Computed values

At the optPBE-vdW level, orthorhombic C3Te2 in Cmce (P = 8 GPa) shows a density of electronic states g(E) within roughly 0.4 eV on either side of the Fermi level of 0.405 states/eV per atom. At the rVV10 level, triclinic C6H12O6Re2S2 in P-1 (remark: doubtful) shows a conduction-band effective mass of 5.58 mₑ. When Bi2Te3 (tetradymite-type, R-3m) is measured, the band gap is 0.13 eV (300 K). At the HSE06 level, Bi2Te3 in R-3c shows a computed E_gap of 0.82 eV. According to LDA (VWN), triclinic ordered RuAsTe0.5Se0.5 in P-1 (P = 6 GPa) has a computed E_gap of 0.74 eV. In experiments on BaSiN2 (Cmce), the optical gap is 4.1 eV (roughly, at an unstated temperature). At the WC level, BaSiN2 in I-42d shows a computed smallest valence-to-conduction band gap at the same k-point of 2.389 eV. At the r2SCAN level, monoclinic AlPd2Si in P21/c shows an average volume per atom of 15.0 Å3/atom. At the PBEsol+SOC level, Co2Pt2PdNi in P4mm shows a density of electronic states g(E) within roughly 0.2 eV on either side of the Fermi level of 1.143 states/eV per atom, a largest single-site spin moment (m_max) of 1.872 μ_B and a highest atom-resolved orbital moment m_L in absolute value of 0.093 μ_B. According to r2SCAN, monoclinic C14H8O2 in P21/c has a hole effective mass (harmonic mean over directions) of 4.035 mₑ. At the HSE06 level, orthorhombic ordered Mg0.5Zn0.5In2O4 in Amm2 shows a computed E_gap of 2.54 eV. At the rVV10 level, C7Br5N in Pc (remark: without LO-TO splitting) shows a highest-frequency Γ mode without LO–TO splitting of 2171 cm^-1. According to PBEsol, CeAs5 in P21/m has a D_calc of 6.618 g cm⁻³, a ⟨d_NN⟩ of 2.551 Å, a lattice constant a of 4.701 Å, a b of 10.15 Å, a c-axis length of 5.804 Å and a ∠(a, c) of the conventional cell of 111.2 degrees. When Zn2Zr (Fd-3m) is measured, the formation enthalpy is -148 kJ/mol (298 K). According to BLYP, C15 Zn2Zr in Fd-3m (remark: doubtful: it includes the strain energy of another functional's geometry) has a formation energy from the elements of -0.30 eV atom⁻¹. At the LDA level, monoclinic C2H9N4Te4P in Cc shows a hole effective mass (harmonic mean over directions) of 0.818 mₑ. At the r2SCAN level, monoclinic Si3Ta2 in C2/m (cell parameters taken from Ta2Al3) shows a ⟨d_NN⟩ of 2.647 Å and a mean bond length between the Si site and its 12 nearest neighbours of 2.871 Å. At the PET-OMat-S (machine-learned potential) level, tetragonal Mn2WZn in P4/mmm shows a lowest ω_opt(Γ) (< 0 if imaginary) of 128.0 cm^-1. According to HSE06+D3(BJ), trigonal S3Se2Sn3Te in P3m1 (remark: doubtful: it includes the strain energy of another functional's geometry) has a formation energy from the elements of -0.41 eV atom⁻¹.